{"compound": "brunogeierite (iron orthogermanate)", "system": "at the r2SCAN+U geometry", "method": "TASK", "computed band gap E_g [eV]": 0.50, "experimental value": "optical gap 2.3 eV (spinel, single crystal, approximate, optical absorption edge)"}
{"compound": "BaLa2In2Se7", "space_group": "Pbam", "system": "on the r2SCAN+rVV10 structure", "method": "LC-ωPBE", "computed band gap E_g [eV]": 5.92}
{"compound": "Cs2Hg6S7", "space_group": "P42nm", "system": "r2SCAN+rVV10 optimized structure", "method": "B3LYP", "computed band gap E_g [eV]": 1.82, "experimental value": "band gap 1.63 eV (single crystal, direct, undoped)"}
{"compound": "cesium silver bismuth chloride double perovskite", "system": "r2SCAN+rVV10 optimized structure", "method": "PBE0", "computed band gap E_g [eV]": 3.41, "experimental value": "band gap 2.77 eV (cubic double perovskite, powder, optical absorption)"}
{"compound": "hexaindium heptasulfide (In6S7)", "space_group": "P21/m", "method": "r2SCAN0", "computed band gap E_g [eV]": 1.66, "experimental value": "band gap 0.93 eV (optical band-edge spectroscopy)"}
{"compound": "fluorite cerium dioxide", "system": "geometry optimized with r2SCAN", "method": "r2SCANh", "computed band gap E_g [eV]": 3.09, "experimental value": "band gap 3.2 eV (bulk)"}
{"compound": "P-phase sodium niobate", "space_group": "Pbcm", "system": "geometry optimized with r2SCAN", "method": "G0W0@r2SCAN, plus r2SCAN's shift by spin-orbit coupling", "computed band gap E_g [eV]": 4.17, "experimental value": "band gap 3.4 eV (photoconductivity)"}
{"compound": "AgBiP2Se6", "space_group": "R-3", "method": "vdW-DF2", "computed band gap E_g [eV]": 0.89, "experimental value": "band gap 1.6 eV (an indirect gap, at 20 K, by optical transmission, on a thin flake)"}